crystal; symmetry; functional; atomic volume [Å^3/atom]; measured
Y2Ni6B (yttrium nickel boride); Fm-3m; r²SCAN+rVV10; 12.9; -
ZrSe2; Pnma; SevenNet-l3i5 (machine-learned potential); 21.4; -
Ta-V-W compound Ta2V2W3; R-3m; r²SCAN+D3(BJ); 15.4; -
LiNO3; R-3c; PBEsol+U; 9.5; -
CaAlSnGe2 (calcium aluminum tin germanide); Cm; hybrid DFT (HSE06); 24.2; -
AgIn2AsTe2; I-4m2; mBEEF; 32.1; -
In2GaAl2Sb5; R3m; r²SCAN+D3(BJ)-ATM; 31.2; -
VMnAs (vanadium manganese arsenide); P4/nmm; N12; 12.5; volume = 14.97 Å³/atom (diffraction)
rock-salt HfN; Fm-3m; CHGNet 0.3.0 (machine-learned potential); 11.6; volume = 11.53 Å³/atom (diffraction)
Fe3PtB2 (iron platinum boride); Fmm2; HISS; 10.3; -
Mg3O2Se; Cc; SCAN+rVV10; 15.2; -
WVC2; Pmm2; MACE-MPA-0 (machine-learned potential); 9.8; -